First-principles data

Task: estimate the DFT-LDA result for cubic GaP.
Answer: average volume per atom 20 Å^3/atom
Experiment gives it a volume of 20.24 Å³/atom (diffraction).

Q: What does GW (G0W0 from PBE) give for TlCl (F4̄3m, no. 216)?
A: The theoretical band gap Eg is 5.2 eV.
When TlCl (cubic, Pm-3m) is measured, the band gap is 3.2 eV.

Task: estimate the DFT-LDA result for Au₂AlGaSSe₃ (P3m1, no. 156) (remark: doubtful: it includes the strain energy of another functional's geometry).
Answer: ΔEf -0.2 eV per atom

Q: What does GGA-PBEsol give for B2 VRu (Pm-3m)?
A: The unit-cell parameter a is 2.969 Å, the theoretical density is 9.642 g/cm^3 and the mean NN distance is 2.571 Å.
As measured, it has a = 2.99 Å (diffraction).

Task: estimate the MACE-MPA-0 (machine-learned potential) result for YLuO₃ (P3m1, no. 156).
Answer: average volume per atom 13 Å^3/atom

Q: What does GGA-PBEsol give for CoNiSi₄ (P4/mmm, no. 123) (biaxially strained by -1.5% in the (001) plane)?
A: The out-of-plane strain ε⊥ for the (001) orientation is 1.856 %.

Task: estimate the MACE-MPA-0 (machine-learned potential) result for thiospinel CuTi₂S₄ (biaxially strained by +2% in the (001) plane).
Answer: energy difference ΔE with respect to the unstrained lattice 5.083 meV atom⁻¹ and average in-plane stress (σxx + σyy)/2 (tensile > 0) 2.360 GPa

Q: What does GLLB-SC give for HfSn₃O₈ (P2/m, no. 10) (biaxially strained by -1.2% in the (001) plane)?
A: The theoretical Eg (direct) is 3.985 eV.